When Ga2PAs (F-43m) is calculated with SevenNet-0 (machine-learned potential), the volume is 22 Å³ per atom. We ran LDA on RbPbF3 (rubidium lead fluoride) (#221) (at a pressure of 2 GPa) and found that its volume is 20 Å³ per atom. We ran r²SCAN on Ga3AsSb2 (#44) and found that its volume is 27 Å³ per atom. Measurements on unstrained ZrS (P4/nmm) find a volume of 19.88 Å³/atom (diffraction). When ZrS (zirconium monosulfide) (#129) (biaxially strained by -2.25% in the (001) plane) is calculated with SevenNet-l3i5 (machine-learned potential), the volume is 18 Å³ per atom. When Ti2NbVSi4 (#47) (biaxially strained by +1.5% in the (001) plane) is calculated with PET-MAD-S 1.6 (machine-learned potential), the volume is 15 Å³ per atom. When Cd4SeTe3 (#121) is calculated with Stillinger-Weber (force field), the volume is 32 Å³ per atom. We ran CHGNet 0.3.0 (machine-learned potential) on Ag2Cu3NiSn2 (#38) (biaxially strained by +1% in the (001) plane) and found that its volume is 16 Å³ per atom. We ran r²SCAN on CsBiRe2O8 (#164) (biaxially strained by +3% in the (0001) plane) and found that its volume is 22 Å³ per atom. We ran GGA-PBEsol on In3Ga2P3As2 (R3m) (at 1 GPa) and found that its volume is 24 Å³ per atom. In the lab, unstrained ZnTe (F-43m) shows a volume of 28.22 Å³/atom (diffraction). When ZnTe (zinc telluride) (#216) (biaxially strained by -1% in the (001) plane) is calculated with PET-MAD-S 1.6 (machine-learned potential), the volume is 28 Å³ per atom. When Al2PSb (#156) is calculated with CHGNet 0.3.0 (machine-learned potential), the volume is 24 Å³ per atom. We ran PET-MAD-S 1.6 (machine-learned potential) on GeSi2 (#164) (biaxially strained by -1.2% in the (0001) plane) and found that its volume is 21 Å³ per atom. We ran LDA on Nb2Co3Ag (#166) (remark: doubtful) and found that its volume is 13 Å³ per atom. In experiments on Pd (Fm-3m), the volume is 14.75 Å³/atom (diffraction). When fcc palladium is calculated with GGA-PBE, the volume is 15 Å³ per atom. We ran PET-OMat-S (machine-learned potential) on Ag2Ni3SbO8 (#166) (at a pressure of 12 GPa) and found that its volume is 11 Å³ per atom. As measured, NiTe (P63/mmc) has a volume of 18.15 Å³/atom (diffraction). When NiAs-type nickel(II) telluride is calculated with LAK, the volume is 19 Å³ per atom. When SbAlNP (#156) is calculated with GGA-PBEsol, the volume is 19 Å³ per atom. We ran GGA-PBE on HfCoNiSi2 (#119) (-1.5% axial strain in the [001] direction) and found that its volume is 13 Å³ per atom. When HgZnSe2 (#186) is calculated with Stillinger-Weber (force field), the volume is 25 Å³ per atom. When Pd6GeSi2 (#189) (biaxially strained by +1% in the (0001) plane) is calculated with r²SCAN, the volume is 15 Å³ per atom. When PbSi4Ge5 (#119) is calculated with GFN1-xTB (tight binding), the volume is 25 Å³ per atom. When InAlP2 (#115) (-0.5% axial strain in the [001] direction) is calculated with SevenNet-0 (machine-learned potential), the volume is 23 Å³ per atom. When Pb2ZnS2Se (#8) is calculated with PET-MAD-S 1.6 (machine-learned potential), the volume is 27 Å³ per atom. When Y2Sc4InN7 (#107) is calculated with MACE-MPA-0+D3(BJ) (machine-learned potential), the volume is 12 Å³ per atom. We ran LDA on TiSn2S3Se3 (#156) and found that its volume is 22 Å³ per atom. We ran SevenNet-0 (machine-learned potential) on Ti4Mo2CN (#164) (remark: doubtful: it relaxed to a cell whose proportions differ from the given one's by over 8%) and found that its volume is 13 Å³ per atom. As measured, unstrained LiCl (Fm-3m) has a volume of 17.00 Å³/atom (diffraction). When rock-salt LiCl (Fm-3m) (+2% uniaxial strain along [111]) is calculated with r²SCAN (remark: doubtful), the volume is 17 Å³ per atom. When ScAlN2O8 (#5) is calculated with GGA-PBE, the volume is 11 Å³ per atom. When Pb2Hg2SeSTe2 (#25) is calculated with SevenNet-0 (machine-learned potential), the volume is 37 Å³ per atom. We ran PET-OMat-S (machine-learned potential) on Ge2SiC (#156) and found that its volume is 18 Å³ per atom. We ran GGA-PBEsol on GaAl6N7 (#160) (at a pressure of 20 GPa) and found that its volume is 10 Å³ per atom. In experiments on unstrained TiAg (P4/mmm), the volume is 17.17 Å³/atom (diffraction). When B11 TiAg (-0.75% axial strain in the [100] direction) is calculated with TPSS, the volume is 17 Å³ per atom.